Task: estimate the CHGNet 0.3.0 (machine-learned potential) result for TaCu2TlS4 in Ama2.
Answer: mean atomic volume 24.8 Å^3/atom
As measured, TaCu2TlS4 (Ama2) has a volume of 23.07 Å³/atom (diffraction).

Task: estimate the PBE result for Mn2SeTe in P-4m2 (remark: not the ground state; doubtful).
Answer: enthalpy of formation -0.27 eV/atom

Task: estimate the PBEsol result for Pt2IrMo3Si3 in P3m1.
Answer: DOS within ~0.2 eV of E_F 0.439 states/eV per atom

Task: estimate the r2SCAN result for TiZrN2 in P4/mmm (+3% uniaxial strain along [001]).
Answer: DOS within ~0.2 eV of E_F 0.435 states/eV per atom, mean magnitude of the group velocity on the Fermi surface 7.063 10⁵ m/s, strain energy per atom 14.05 meV per atom and σ_uniaxial (tensile > 0) 13.26 GPa

Task: estimate the MACE-MPA-0 (machine-learned potential) result for Al4CuMgO8 in F-43m.
Answer: K_0 180 GPa

Task: estimate the rigid-ion Morse (force field) result for Ti2CoMgO6 in R3.
Answer: c44 51.92 GPa, ν (Hill average) 0.297, longitudinal sound speed in the polycrystalline material 7.782 km s⁻¹, transverse sound velocity v_t of the polycrystalline aggregate 4.183 km s⁻¹ and Debye temperature (elastic) 633.2 K

Q: What does r2SCANh give for GaS (gallium(II) sulfide) in R-3m (+1.2% biaxial strain in the (0001) plane)?
A: The calculated E_g (direct) is 2.102 eV.
Measurements on GaS (3-layer polytype, R-3m) find a band gap of 2.55 eV (film, room-temperature photoluminescence).

Q: What does PBE give for In4As3N in P-43m (remark: doubtful)?
A: The DOS within ~0.2 eV of E_F is 0.094 states/eV per atom.

Task: estimate the GW (G0W0@PBE) result for Ru4Ge3Si in R3 (remark: doubtful: the step to a band edge, which was taken from another method's bands, may not hold here).
Answer: calculated band gap 0.29 eV

Task: estimate the PBEsol result for AgInAsCl in P3m1 (-2% biaxial strain in the (0001) plane).
Answer: mean atomic volume 26.7 Å^3/atom

Task: estimate the GFN1-xTB (tight binding) result for GeSi2 in Cm.
Answer: calculated E_g (direct) 0.454 eV

Task: estimate the r2SCAN result for fergusonite yttrium niobate in C2/c (at 5 GPa).
Answer: mass density 5.701 g/cm^3, mean distance to the closest neighbouring atom 1.946 Å and minimum distance from Nb to any other atom 1.850 Å
In the lab, YNbO4 (β-fergusonite, C2/c) at ambient pressure shows a density of 5.57 g/cm³ (calculated from cell).

Task: estimate the WC result for MgS in F-43m (remark: doubtful: it includes the strain energy of another functional's geometry).
Answer: energy relative to the rock-salt phase 80.74 meV per atom

Task: estimate the HSE06@PBE result for Zn3CdS4 in P3m1 (+4.5% shear strain between [0001] and [11-20]).
Answer: calculated band gap 2.48 eV
Experiment gives Cd0.25Zn0.75S (alloy, P63mc) a band gap of 3.2 eV (film, optical absorption).

Q: What does r2SCAN give for CoPdSbAs in Pmm2 (+1.2% biaxial strain in the (001) plane) (remark: doubtful: the k-mesh, or the interpolation on it, may be too coarse)?
A: The DOS within ~0.2 eV of E_F is 0.558 states/eV per atom.

Task: estimate the PET-OMAD-S (machine-learned potential) result for In2PAs in P-4m2.
Answer: enthalpy of formation -0.20 eV/atom